Simulation summary

| compound | symmetry | case | theory | result | lab value |
|---|---|---|---|---|---|
| BeB2O4 | P31 | - | HSE | cell volume per atom 7 Å^3/atom | - |
| Be2ZnMgSe4 | Pm | - | r2SCANh | theoretical direct band gap 3.63 eV; ρ 4.26 g/cm3; energy relative to the most stable decomposition products 49 meV/atom | - |
| calcium heptafluorotantalate (CaTaF7) | Cmcm | - | HSE | theoretical bandgap energy 7.3 eV | - |
| Ba2SrIrO6 | R-3 | - | r²SCAN | heat of formation -2.3 eV per atom | - |
| AlAuS2 | I-42d | - | r2SCAN+rVV10 | heat of formation -0.7 eV per atom | - |
| Mg4VO5 | I4/m | - | r²SCAN | cell volume per atom 9 Å^3/atom | - |
| V2Cs3Br9 | P63/mmc | - | r2SCAN+U+rVV10 | theoretical bandgap energy 1.0 eV | - |
| AuPaSi | P-6m2 | - | r²SCAN | heat of formation -0.5 eV per atom | - |
| lithium zinc vanadate (LiZnVO4) | Pc | - | r²SCAN | net magnetic moment μ 0.0 μ_B/atom | - |
| PbMnRh2 | Fm-3m | - | GGA-PBE | heat of formation -0.1 eV per atom | - |
| ZnAgCsS2 | Cmme | - | HSE | theoretical direct band gap 3.26 eV | band gap 2.12 eV (UV-vis diffuse reflectance) |
| thallium pyrovanadate (Tl4V2O7) | P-3m1 | - | GGA-PBE | heat of formation -1.7 eV per atom | - |
| AlPdIrMg | F-43m | - | GGA-PBE | heat of formation -0.7 eV per atom | - |
| OsLi2O4 | P-421m | - | r²SCAN | theoretical bandgap energy 0.0 eV | - |
| Li3SbSe4 | P-43m | - | HSE | heat of formation -0.8 eV per atom | - |
| Ba2Ag2NiO2Se2 | I4/mmm | double counting: following, kelvin: 600 | PBEsol+DMFT at 600 K, paramagnetic | gap in the paramagnetic DMFT spectral function 1.7 eV; maximum persistent local magnetic moment along one axis in the paramagnetic state (DMFT) 1.9 Bohr magnetons; largest DMFT instantaneous local moment m_inst along the spin quantisation axis 1.91 Bohr magnetons | - |